First-principles data

alpha-O4Sr2V (No. 139), +0.75% biaxial strain in the (001) plane; r2SCAN; lattice parameter a: 3.827 Å; lattice parameter c: 12.66 Å; mass density: 5.200 g/cm³; mean NN distance: 2.101 Å; minimum first-shell distance around Sr: 2.490 Å; maximum first-shell bond length around strontium: 2.710 Å [experiment: unstrained O4Sr2V (I4/mmm): a = 3.839, c = 12.548 Å (powder, 305 K, synchrotron XRD)]
MgSeTeZn (No. 160); AM05; B0: 45 GPa